First-principles data

Calculations on Y$_{3}$SeS$_{2}$F$_{3}$ [R32] with SevenNet-l3i5 (machine-learned potential) yield a bulk modulus B$_{0}$ of 97 GPa.
Calculations on BeCd2S3 [Cmc21] with PBEsol yield a volume per atom of 20 Å^3/atom.
Calculations on Cs2Pd2PtSe4 [Fmmm] (+1.5% biaxial strain in the (010) plane, other dimensions held) with AM05 yield a theoretical electronic band gap of 1.0 eV.
Calculations on NiIn [P6$_{3}$/mmc] with r²SCAN+rVV10 yield a density of states within about 0.4 eV of the Fermi energy of 0.536 states/eV per atom.
Calculations on CuInTe2 [I-42d] with SevenNet-0 (machine-learned potential) yield a volume per atom of 31 Å^3/atom. Measurements on it find a volume of 29.33 Å³/atom (diffraction).
With r2SCAN, we obtain for TiAuB [P-3m1] a density of states within about 0.2 eV of the Fermi energy of 0.391 states/eV per atom, a free-carrier plasma energy averaged over all directions of 2.711 eV, a free-carrier plasma energy in the ab plane of 2.769 eV, an intraband plasma frequency ω$_{p}$ (E ∥ c) of 2.591 eV, a bulk resistivity × MFP, directional mean of 22.69 10⁻¹⁶ Ω m² and a ρλ perpendicular to the c-axis of 21.64 10⁻¹⁶ Ω m².
Calculations on ScPtPdIn [F$\bar{4}$3m] (-3.6% biaxial strain in the (111) plane, other dimensions held) with WC yield a theoretical electronic band gap of 0.0 eV.
Calculations on strontium hexafluorotitanate [R$\bar{3}$m] (-0.75% biaxial strain in the (0001) plane) with SOGGA yield a static relative permittivity of 18.
Calculations on NbHfAl [Imma] with HSE06 (remark: without LO-TO splitting) yield a highest phonon wavenumber at q = 0 (without LO–TO splitting) of 467 1/cm.
With SG4, we obtain for YScInN$_{3}$ [P3m1] (-2.25% biaxial strain in the (10-10) plane) a total energy per atom referenced to zero strain of 16.45 meV/atom and a direction-averaged in-plane stress σ$_{ip}$ (positive for tension) of -9.430 GPa.
With PBEsol, we obtain for Pb$_{2}$Sn$_{2}$ZnTe$_{5}$ [P3m1] (remark: without LO-TO splitting) a highest phonon wavenumber at q = 0 (without LO–TO splitting) of 184 1/cm.
With PBEsol+DMFT, we obtain for HfFePt$_{2}$ [P4/mmm] a long-time d-shell moment in the paramagnet (maximum over sites) of 1.891 μ_B and a maximum short-time (τ = 0) d-shell moment of 2.361 μ_B.
With r2SCAN, we obtain for BaCaMg$_{2}$Au$_{4}$Sn$_{2}$ [C222] a density of states within about 0.4 eV of the Fermi energy of 0.476 states/eV per atom, a max. Γ phonon freq. (computed cell) of 234.4 1/cm and a formation energy referenced to the I$\bar{4}$m2 phases of BaMgAu$_{2}$Sn and CaMgAu$_{2}$Sn of 9.037 meV/atom.
With PET-OMAD-S (machine-learned potential), we obtain for Ca$_{2}$Mg$_{3}$InZn$_{6}$ [I4mm] a max. Γ phonon freq. (computed cell) of 236.6 1/cm.
Calculations on BaSrPd$_{2}$As$_{2}$ [P$\bar{3}$m1] with PBEsol yield a ρλ perpendicular to the c-axis of 11.47 10⁻¹⁶ Ω m², a ρλ figure of merit for c-axis transport of 48.31 10⁻¹⁶ Ω m², an isotropic Poisson ratio (VRH) of 0.319, a polycrystalline P-wave velocity of 4.004 km/s, an isotropic aggregate V$_{S}$ of 2.062 km/s and a Θ$_{D}$ (elastic) of 237.9 K.
With HSEsol, we obtain for Tl$_{2}$MgF$_{4}$ [I4/mmm] a single-crystal elastic constant C44 of -0.94 GPa.
With optB88-vdW, we obtain for IrRhAl$_{2}$ [Fm$\bar{3}$m] a formation energy from the elements of -1.0 eV atom⁻¹.
With PET-MAD-S 1.6 (machine-learned potential), we obtain for Al$_{2}$Ga$_{3}$BP$_{6}$ [Pmm2] a Θ$_{D}$ (elastic) of 516.1 K.
With SCAN, we obtain for ordered Sc$_{0.5}$Al$_{0.5}$N [R$\bar{3}$m] an electron effective mass of 0.38 mₑ.
Calculations on Fe$_{2}$MnPd [Cmmm] with BLYP (remark: not the ground state) yield a density of states within about 0.2 eV of the Fermi energy of 1.147 states/eV per atom, an average band velocity magnitude at E$_{F}$ of 2.360 10⁵ m/s, a DOS spin polarization near E$_{F}$ of -62.26 % and a highest spin magnetic moment among all atomic sites of 3.404 μ_B.
With r2SCAN, we obtain for Fr2BaSrF6 [Fm-3m] a volume per atom of 24 Å^3/atom.
With PBEsol, we obtain for WMo$_{2}$AlN$_{4}$ [P3m1] a minimum optical phonon frequency ω$_{min}$ at the Γ point (imaginary modes negative) of 45.55 1/cm.
With PBEsol, we obtain for MgTl2SiTe4 [I-42m] an electron effective mass of 0.31 mₑ.
With r2SCAN, we obtain for KScCdF$_{6}$ [P312] an electron effective mass of 0.71 mₑ.